DFT results

Q: What does HISS give for Sn_Ir in L10 VIr [P4/mmm] (1 of 16 replaced)?
A: The density of states N(E) averaged over approximately E_F ± 0.4 eV is 0.444 states/eV per atom.

Task: estimate the MS-PBEl result for v_Se⁰ (site 3 of 5) in Nb2W2S3Se5 [Pm] (24-atom supercell).
Answer: density of states N(E) averaged over approximately E_F ± 0.4 eV 0.411 states/eV per atom

Q: What does r²SCAN give for the (001) surface of Pd2Au3Sn2 [C2/m] (7.7 Å film)?
A: The work function is 4.46 eV.

Task: estimate the r2SCAN+D3(BJ) result for a sheet of H3CdSI3 [P1] (1 layer).
Answer: orientationally averaged effective hole mass (harmonic average) 1.180 mₑ

Q: What does HSE06 give for a (100)-oriented surface of Ag5F4Br [I4/m] (film thickness 7.8 Å) (remark: doubtful: the cells may differ in a second way, such as a distortion that only some of them made, so their differences needn't come from the stated change)?
A: The calculated minimum direct band gap is 2.216 eV.

Q: What does r2SCAN+SOC give for Sr2N2Cl [C2/c]?
A: The density of states N(E) averaged over approximately E_F ± 0.2 eV is 0.401 states/eV per atom.

Task: estimate the r²SCAN result for H_i⁰ in BaV2F6 [P-31m] (27-atom supercell) (remark: not the ground state).
Answer: greatest distance moved by any host atom 1.934 angstrom

Q: What does SG4 give for Ti_Hf in HfIrAl5 [P4/mmm] (1 of 4 replaced)?
A: The density of states N(E) averaged over approximately E_F ± 0.4 eV is 0.367 states/eV per atom.

Task: estimate the HISS result for ScAgGe [P-6m2].
Answer: calculated band gap 0.00 eV

Q: What does rMS-RPBEl give for WCuAl [P3112]?
A: The density of states N(E) averaged over approximately E_F ± 0.2 eV is 0.606 states/eV per atom.

Task: estimate the HSE06 result for a neutral Te vacancy in Zr7Te [Fm-3m] (32-atom cell).
Answer: density of states N(E) averaged over approximately E_F ± 0.4 eV 1.019 states/eV per atom

Task: estimate the CHGNet 0.3.0 (machine-learned potential) result for ScTi7In2C4P2 [Aem2] (far configuration) (remark: doubtful: the cell, or its vacuum, may be too small for this result).
Answer: binding energy E_b of the defect pair (negative for attraction) -0.020 eV

Task: estimate the r²SCAN result for W substituting for Sc in Heusler ScPd2Sn [Fm-3m] (1 in 8).
Answer: lattice parameter a 6.528 angstrom, average distance from the impurity site to the 8 nearest atoms 2.720 angstrom and lattice volume change on a per-atom basis -0.510 %

Q: What does LDA give for the (100) surface of KLi2F3 [I4/mmm] (9.4 Å film)?
A: The conduction band minimum below the vacuum level is 1.30 eV.

Q: What does HISS give for a (001)-oriented surface of CaLa4Te5 [I4/mmm] (film thickness 16.0 Å)?
A: The work function is 2.95 eV.

Q: What does r2SCAN+D3(BJ) give for a sheet of InGaSTe [P-3m1] (3 layers)?
A: The cleavage energy is 0.29 J m⁻².

Task: estimate the HSE03 result for eta-Mn3N2.
Answer: maximum site-projected spin moment 3.817 μB
In experiments on it, the ordered moment is 3.4 μB (for Mn, 11 K, neutron powder diffraction).

Q: What does TM give for a 2D form of HfMoSn3Se10 [Cm] (1 ML)?
A: The density of states N(E) averaged over approximately E_F ± 0.2 eV is 0.263 states/eV per atom.

Q: What does rVV10 give for a 2D form of TiTe2 [P63mc] (2L)?
A: The cleavage energy is 0.46 J m⁻².

Q: What does HISS+SOC give for a 2D form of Ga4Se3S [C2/m] (1 ML) (remark: doubtful)?
A: The VBM depth below vacuum is 6.67 eV.

Task: estimate the HSE06 result for Ge_As in Ba2Ca2As2O [I4/mmm] (1 of 10 replaced).
Answer: substitutional energy 2.58 eV

Q: What does PBEsol give for a (100)-oriented surface of Ni7Si3 [C2/m] (film thickness 17.9 Å)?
A: The surface energy per unit area is 2.18 J m⁻².

Q: What does MACE-MPA-0 (machine-learned potential) give for v_In⁰ (site 3 of 4) in In6N5As [Cm] (36-atom simulation cell, with respect to the elemental phases) (remark: doubtful: a label or description may not fit the structure that was computed)?
A: The energy of formation is 1.87 eV.

Q: What does LDA give for Si substituting for Ge (4-fold site) in Ca2CuZn4Ge3 [C222] (1 in 9)?
A: The density of states N(E) averaged over approximately E_F ± 0.4 eV is 0.258 states/eV per atom.

Task: estimate the r2SCAN+SOC result for C_N (site 1 of 2) in YHf2N3 [C2/m] (1 of 15 replaced).
Answer: density of states N(E) averaged over approximately E_F ± 0.4 eV 0.222 states/eV per atom

Q: What does PET-OMat-S (machine-learned potential) give for HfZr2Cr2N5 [C2/m]?
A: The Hill-averaged shear modulus G_H is 106.0 GPa, the modulus of elasticity (Hill average) is 274.4 GPa, the ν_VRH is 0.295, the polycrystalline P-wave velocity is 6.684 km/s, the polycrystalline transverse sound velocity is 3.604 km/s and the Θ_D (elastic) is 540.4 K.

Task: estimate the PBEsol result for a (100) film of Au3InGaSb (about 8 Å thick (on the ordered crystal's own axes), with Pb for the outermost In).
Answer: density of states N(E) averaged over approximately E_F ± 0.2 eV 0.366 states/eV per atom

Q: What does r²SCAN give for Ag_Sn in Pb5SnS5Se [P3m1] (1 of 4 replaced)?
A: The lattice parameter a is 4.205 angstrom, the length of lattice vector c is 20.65 angstrom, the average distance from the impurity site to the 6 nearest atoms is 2.909 angstrom and the lattice volume change on a per-atom basis is -1.630 %.

Task: estimate the HSE06 result for v_Ti⁰ in Ti2MoRu [P4/mmm] (32-atom supercell).
Answer: density of states N(E) averaged over approximately E_F ± 0.4 eV 0.589 states/eV per atom

Task: estimate the r²SCAN result for Se_O in Ba4O3 [P-43m] (1 of 12 replaced).
Answer: lattice parameter a 6.151 angstrom, average distance from the impurity site to the 4 nearest atoms 3.094 angstrom and lattice volume change on a per-atom basis 4.520 %

Q: What does r2SCAN+D3(BJ) give for F_i⁰ in Hf4TaSe5Te5 [P3m1] (45-atom supercell) (remark: doubtful: the cells may differ in a second way, such as a distortion that only some of them made, so their differences needn't come from the stated change)?
A: The density of states N(E) averaged over approximately E_F ± 0.4 eV is 0.226 states/eV per atom.

Task: estimate the BEEF-vdW result for a (10-10)-oriented surface of Zr6ZnSb2 [P-62m] (film thickness 19.8 Å) (remark: doubtful: it includes the strain energy of another functional's geometry).
Answer: surface energy per unit area 1.64 J m⁻²